First-principles data

formula; symmetry; system; measured; functional; remark; result
Ba3Sc2Cu2O5S2; I4/mmm; -2.25% uniaxial strain along [001]; unstrained Ba3Sc2Cu2O5S2 (I4/mmm): band gap 3.27 eV (powder, diffuse reflectance); vdW-DF-C09; -; computed smallest direct gap 1.872 eV
HfLaNi; P4/nmm; -; -; DFT-r2SCAN; -; ΔH_f -0.3 eV atom⁻¹
Rb5NaS2Te; P4/mmm; -; -; DFT-HSE06; -; computed bandgap 2.5 eV
LiTe₂Y; R3m; -; -; rVV10; -; V/N 37 Å^3/atom
NaAgLiSb; P63mc; +1% biaxial strain in the (0001) plane; -; PBEsol0; -; "computed smallest direct gap 1.061 eV; total energy per atom referenced to zero strain 0.993 meV atom⁻¹; average in-plane normal stress (+ tensile, − compressive) 0.926 GPa"
antiperovskite Co₄N; -; -3% biaxial strain in the (111) plane; unstrained Co4N (Pm-3m): a = 3.738 Å; DFT-r2SCAN; -; "cell length a 3.674 angstrom; mass density 8.382 g/cc; avg. NN distance r_NN 1.978 angstrom; minimum first-shell distance around Co 1.837 angstrom; first-shell Co bond distance (max.) 2.655 angstrom; relative change in the (111) interplanar spacing 3.451 %"
Au₂InSb; Pm; -0.75% uniaxial strain along [010]; -; DFT-PBEsol; -; V/N 21 Å^3/atom
Au₂CaIn; Fm3̄m; -; -; DFT-r2SCAN; -; ΔH_f -0.6 eV atom⁻¹
Nb₄V; C2/m; -; -; DFT-HSE06; doubtful: it relaxed to a cell whose proportions differ from the given one's by over 8%; V/N 17 Å^3/atom
GaHgKSe₄Zn; I4̄; -; -; DFT-PBEsol; -; ΔH_f -0.5 eV atom⁻¹
SNF; P-421c; -; -; r2SCAN+D3(BJ); without LO-TO splitting; maximum zone-center phonon frequency (no LO-TO splitting) 1162 1/cm
Hf4NiCu; P4/mmm; -; -; DFT-PBEsol; -; ΔH_f -0.2 eV atom⁻¹